magnesium titanate in R32, R32-ordered, unlike-pair fraction 75%
functional: DFT-PBEsol
V/N: 10 A^3/atom
expt.: MgTiO3 (R-3): volume 10.25 Å³/atom (diffraction)

rorisite (CaClF) in P4/nmm, biaxial ε∥ = -2.4%, (001) plane
functional: DFT-PBEsol
V/N: 16 A^3/atom
expt.: unstrained CaClF (P4/nmm): volume 17.23 Å³/atom (diffraction)

Au2Cs3I in P4/mmm
functional: vdW-DF2
V/N: 47 A^3/atom

CdMg6SiZn4 in Cmmm
functional: DFT-r2SCAN
V/N: 18 A^3/atom

Ba3NbFe2S9 in P-3m1, at 2 GPa
functional: DFT-HSE06
V/N: 22 A^3/atom

yttrium sesquicarbide in I-43d
functional: DFT-PBEsol
V/N: 13 A^3/atom

Sr2Ti2Sb2OF2 in I4/mmm, +2% biaxial strain in the (001) plane
functional: SevenNet-0 (machine-learned potential)
V/N: 20 A^3/atom

Li2AgAsSeS3 in Cm
functional: DFT-PBEsol
V/N: 21 A^3/atom

Ge3Ta5Ti in R3, biaxial ε∥ = -0.8%, (0001) plane
functional: HISS
V/N: 18 A^3/atom

Sr4Zn in I4/mmm
functional: BEEF-vdW
V/N: 45 A^3/atom

CoAu3Cu in C2/c
functional: DFT-r2SCAN
remark: not the ground state; doubtful
V/N: 15 A^3/atom

Te4TiZr in P2/m
functional: DFT (LDA)
V/N: 26 A^3/atom